Computed values

[DFT-r2SCAN] TaWSe4 in Pmmn: calculated VBM–CBM gap = 0.00 eV
[HSE06@PBE] (11-20) rhombohedral AlBN2 surface in R3m, slab thickness = 4.3 Å: calculated VBM–CBM gap = 2.46 eV
[DFT-PBE] orthorhombic ordered In0.5Ga0.5Sb in C222: calculated VBM–CBM gap = 0.00 eV [measured: In0.5Ga0.5Sb (alloy, F-43m): band gap = 0.43 eV]
[HSEsol] (11-20) trigonal ordered AlP0.5As0.5 surface in P3m1, slab thickness = 7.9 Å: calculated VBM–CBM gap = 2.47 eV
[HSE06@PBE] triclinic Se2S in P1: calculated VBM–CBM gap = 1.61 eV
[DFT-PBE] (11-20) hexagonal Sr-Au-Bi compound SrAuBi surface in P6_3/mmc, slab thickness = 9.8 Å: calculated VBM–CBM gap = 0.32 eV
[DFT (LDA)] 3R-molybdenum(IV) selenide, freestanding sheet, number of layers: 1: calculated VBM–CBM gap = 1.56 eV [measured: MoSe2 (R3m): optical gap = 1.54 eV (nanostructure, 1 layer, photoluminescence)]
[DFT-PBE] monoclinic PdNiSi2 (palladium nickel silicide) in P2_1/m, (010)-oriented surface, slab thickness = 8.5 Å: calculated VBM–CBM gap = 0.00 eV
[HSE03] rhombohedral ordered AlSe0.5S0.5 in R3m: calculated VBM–CBM gap = 1.80 eV
[PBE0@PBE] (100) matlockite-type BaFCl surface, slab thickness = 6.5 Å: calculated VBM–CBM gap = 6.47 eV
[DFT-PBE] PbRuO4 in P-421m: calculated VBM–CBM gap = 0.00 eV
[DFT-HSE06] perovskite calcium titanium trioxide in Pnma: calculated VBM–CBM gap = 3.86 eV [measured: band gap = 3.56 eV (perovskite)]
[revPBE] PdCuIn4 in I422: calculated VBM–CBM gap = 0.00 eV
[DFT-PBEsol] tetragonal ordered Ba0.5Sr0.5HfO3 in I-42m: calculated VBM–CBM gap = 3.86 eV
[B3LYP] monoclinic caesium dihydrogen arsenate (CsH2AsO4) in P2_1/m: calculated VBM–CBM gap = 5.85 eV
[DFT-r2SCAN] (110) tetragonal Hf-Pd compound Hf2Pd surface in I4/mmm, slab thickness = 6.9 Å: calculated VBM–CBM gap = 0.00 eV
[PBE+D3] trigonal ordered Ga0.5Al0.5Te in P3m1, freestanding sheet, number of layers: 1: calculated VBM–CBM gap = 1.99 eV
[DFT-PBE] CoNiFe14N4 in I4/mmm: calculated VBM–CBM gap = 0.00 eV
[DFT-r2SCAN] Mg3Sn, (0001) film, about 10 Å thick: calculated VBM–CBM gap = 0.00 eV
[DFT-PBEsol] orthorhombic Pt2GaSb (platinum gallium antimonide) in Pmn2_1, (100)-oriented surface, slab thickness = 5.7 Å: calculated VBM–CBM gap = 0.00 eV
[HSE06@PBE] β-gallium monoselenide: calculated VBM–CBM gap = 1.56 eV [measured: band gap = 2.0 eV]
[r2SCAN+rVV10] (010) monoclinic ordered In0.75Al0.25P surface in Cm, slab thickness = 6.2 Å: calculated VBM–CBM gap = 0.94 eV [measured: In0.75Al0.25P (alloy, P63mc): band gap = 2.05 eV (nanostructure, 300 K, cathodoluminescence)]
[HSE06@PBE] (010) orthorhombic ordered LiTa0.5Nb0.5O3 surface in Amm2, slab thickness = 13.1 Å: calculated VBM–CBM gap = 5.40 eV
[DFT-PBE] copper (Cu), slab model of the (110) surface, ~10 Å thick, outermost Cu replaced by Rh: calculated VBM–CBM gap = 0.00 eV